With r²SCAN, we obtain for Bi2U2Ta2O13 (P1) an E_form of -2.7 eV atom⁻¹. Calculations on K₃BAs₂ (Immm) with r²SCAN yield a modulus of rigidity of 6 GPa and an elastic modulus (E) of 17 GPa. With r²SCAN+rVV10, we obtain for Ca₃Y₄Te₉ (R-3m) a V/N of 34 Å³ per atom. With r²SCAN+rVV10, we obtain for Na2O2 (Immm) a V/N of 13 Å³ per atom. As measured, Na2O2 (P-62m) has a volume of 12.48 Å³/atom (diffraction). With GGA-PBE, we obtain for NaNdSe₂ (Fd-3m) an E_form of -1.7 eV atom⁻¹. With PBE force theorem, Monte Carlo, we obtain for Li2TcI6 (C2/m) (transition: Néel) a Néel temperature from the magnetic force theorem of 51 K. Calculations on beta-La with r²SCAN yield a mass density of 6.25 g/cm^3, a crystal binding energy relative to isolated atoms of 3.92 eV atom⁻¹ and a total density of states (TDOS) at EF of 1.97 per eV per atom. In experiments on it, the density is 6.19 g/cm³ (ccp, 298 K). In experiments on La (P63/mmc), the cohesive energy is 4.491 eV per atom. Calculations on Ge₂As₂Te₅ (P-3m1) with r²SCAN+rVV10 yield a mass density of 6.21 g/cm^3, an E_compound − E_competing phases of 18 meV atom⁻¹, a crystal binding energy relative to isolated atoms of 2.99 eV atom⁻¹ and a total density of states (TDOS) at EF of 0.07 per eV per atom. In experiments on it, the density is 6.3 g/cm³ (trigonal, X-ray density). Calculations on Ba3La2Sb2Se3 (R3m) with HSE yield a calculated minimum vertical gap between the valence and conduction bands of 1.24 eV, a mass density of 5.38 g/cm^3 and an E_compound − E_competing phases of 72 meV atom⁻¹. Calculations on α-FeF₃ with HSE yield a V/N of 14 Å³ per atom. When FeF3 (R-3c) is measured, the volume is 12.98 Å³/atom (diffraction). With r²SCAN, we obtain for LuBe₂Si₂ (I4/mmm) a V/N of 14 Å³ per atom. Calculations on Ca₅Mg₂Rh₉B₂ (P-6m2) with r²SCAN yield a V/N of 17 Å³ per atom.